First-principles data

Al1 Ca1 F6 (Fm-3m) | r2SCAN+D4 | calculated VBM–CBM gap 0.00 eV
Cr1 Ge1 V6 (Pm-3) | rev-vdW-DF2 | calculated VBM–CBM gap 0.00 eV
B2 CoSi, +1.6% uniaxial strain along [001] | WC | calculated VBM–CBM gap 0.00 eV
Ca2AlTaO6 (Fm-3m) | DD-r2SCANH | calculated VBM–CBM gap 6.10 eV
Pb1 Te1 (P63/mmc) | HSE06 hybrid DFT | calculated VBM–CBM gap 0.42 eV [expt.: Pb1 Te1 (phase not stated): band gap 0.3 eV (298 K, from conductivity slope or optical absorption edge, not stated which)]
Bi2 Cl1 La1 O4 (P4/mmm) | HISS | calculated VBM–CBM gap 2.63 eV [expt.: Bi2 Cl1 La1 O4 (P21/c): band gap 2.79 eV (powder, optical absorption edge)]
Al3 Co5 (P3m1) | HSE06 hybrid DFT | calculated VBM–CBM gap 0.00 eV
K2CdSnCl6 (R3), on the lattice of K2CdSnBr6 | GW (G₀W₀@r2SCAN) | calculated VBM–CBM gap 4.44 eV
Ca1 Co1 O8 S2 (C2/m), spins parallel | HSE06 hybrid DFT | calculated VBM–CBM gap 4.96 eV
In2 Se3 Zr1 (P21/m), +1.2% biaxial strain in the (010) plane | HSE06 hybrid DFT | calculated VBM–CBM gap 0.40 eV
Ba1 Cl4 Pb1 (P4/mmm) | r2SCANh | calculated VBM–CBM gap 4.31 eV
Al2 Co1 Sr1 (P21/m) | PBEsol+DMFT | calculated VBM–CBM gap 0.00 eV